First-principles data

With DFT (r2SCAN), we obtain for ZrTi$_{4}$Ni$_{2}$ (Cmmm, orthorhombic) a real permittivity ε′ at 633 nm of -5.7 and an imaginary part of the dielectric function at 633 nm of 27.
With DFT (r2SCAN), we obtain for Ti3W3B4 (Amm2) a V/N of 11.3 A^3/atom.
Calculations on KFe(CO$_{3}$)(PO$_{4}$) (P2$_{1}$, monoclinic) with r2SCAN+U yield an energy above the hull (EAH) of 85 meV atom⁻¹ and a density of 2.44 g/cc.
With DFT (r2SCAN), we obtain for NdZnTl (P6$_{3}$/mmc, hexagonal) a ⟨V$_{Bader}$⟩(Nd) of 22.3 Å³, a ⟨V$_{Bader}$⟩(Zn) of 20.1 Å³ and a ⟨V$_{Bader}$⟩(Tl) of 31.7 Å³.
With r2SCAN+rVV10, we obtain for Y8Sb3Te4S (R-3m) an Y 4d orbital occupancy per atom of 2.1, a DOS-weighted average of E − E$_{F}$ over occupied Y 4d states of -3.27 eV, a Sb 5s orbital occupancy per atom of 1.5, a DOS-weighted average of E − E$_{F}$ over occupied Sb 5s states of -10.02 eV, a Sb 5p orbital occupancy per atom of 3.9 and a DOS-weighted average of E − E$_{F}$ over occupied Sb 5p states of -3.08 eV.
With r2SCAN shifted to the HSE06 gap, we obtain for RbTaB2O6 (Pmn21) a RI (long-wavelength limit) of 1.73, a high-frequency dielectric constant ε$_{∞}$ of 2.99, an index of refraction n for 589 nm light of 1.75, a long-wavelength Δn of 0.032, a birefringence at a wavelength of 589 nm of 0.039 and a constringence of 39.
With r2SCAN+rVV10, we obtain for K$_{2}$HgPdBr$_{6}$ (P2$_{1}$/c, monoclinic) a ⟨V$_{Bader}$⟩(K) of 22.8 Å³, a ⟨V$_{Bader}$⟩(Hg) of 23.2 Å³, a ⟨V$_{Bader}$⟩(Pd) of 17.5 Å³ and a ⟨V$_{Bader}$⟩(Br) of 37.2 Å³.
With DFT (r2SCAN), we obtain for Rb$_{2}$Nb$_{3}$O$_{5}$Cl$_{7}$ (C2/c, monoclinic) an E$_{g}$ (r2SCAN, no SOC) of 2.84 eV.
With DFT (r2SCAN), we obtain for Mg2PtSi (P63/mmc) (remark: metallic, and in good metals electrons carry most of the heat) an electronic thermal conductivity κ$_{e}$ at room temperature estimated using the Wiedemann-Franz law of 58 W/m-K, a bulk-to-shear modulus ratio of 1.59, a P-wave velocity V$_{P}$ of 5.45 km/s, a transverse wave speed c$_{T}$ of 3.19 km/s, an average acoustic velocity of 3.53 km/s, a Θ$_{D}$ of 410 K and an amorphous limit of the lattice thermal conductivity of 1.0 W/m-K.
With r2SCAN+rVV10, we obtain for C16H10CuN12 (P-1) a depth of the opposite-spin VBM below the overall VBM of 0.03 eV and an opposite-spin CBM relative to the overall CBM of 1.07 eV.
With r2SCAN+U, we obtain for Bi$_{2}$CuPdO$_{6}$ (P2$_{1}$/c, monoclinic) a mean Bader charge on bismuth atoms of 1.96 e, a mean Bader charge on copper atoms of 1.20 e, a mean Bader charge on palladium atoms of 1.44 e and a mean Bader charge on oxygen atoms of -1.10 e.
Calculations on CH3O4PZn (R-3) with r2SCAN+rVV10 yield a V/N of 9.3 A^3/atom. As measured, it has a volume of 9.55 Å³/atom (296 K, diffraction).
Calculations on Pd$_{7}$AuSb$_{2}$ (I4/mmm, tetragonal) with DFT (r2SCAN) yield a Pd 4d orbital occupancy per atom of 9.4, a DOS-weighted average of E − E$_{F}$ over occupied Pd 4d states of -2.87 eV, an Au 5d orbital occupancy per atom of 9.7, a DOS-weighted average of E − E$_{F}$ over occupied Au 5d states of -3.98 eV, a Sb 5s orbital occupancy per atom of 1.6 and a DOS-weighted average of E − E$_{F}$ over occupied Sb 5s states of -10.28 eV.
Calculations on ScZrFeGe$_{2}$ (C2/m, monoclinic) with DFT (r2SCAN) (remark: metallic, and in good metals electrons carry most of the heat) yield a bulk-to-shear modulus ratio of 1.59, a P-wave velocity V$_{P}$ of 5.84 km/s, a transverse wave speed c$_{T}$ of 3.42 km/s, an average acoustic velocity of 3.79 km/s, a Θ$_{D}$ of 436 K and an amorphous limit of the lattice thermal conductivity of 1.1 W/m-K.
Calculations on LaYRhCu (Amm2, orthorhombic) with DFT (r2SCAN) yield a plasma energy of 3.75 eV, a Fermi velocity v$_{F}$ (rms) of 3.92 ×10⁵ m/s, a resistivity–mean free path product (ρλ) of 14.7 ×10⁻¹⁶ Ω m², a minimum unscreened plasma frequency of 2.96 eV, a Drude plasma energy (maximum over directions) of 4.16 eV and a ρλ along the most favorable axis of 12.3 ×10⁻¹⁶ Ω m².
With r2SCAN shifted to the HSE06 gap, we obtain for PbReO$_{4}$I (Pmn2$_{1}$, orthorhombic) a RI (long-wavelength limit) of 2.27, a high-frequency dielectric constant ε$_{∞}$ of 5.14, an index of refraction n for 589 nm light of 2.39, a long-wavelength Δn of 0.152, a birefringence at a wavelength of 589 nm of 0.218 and a constringence of 12.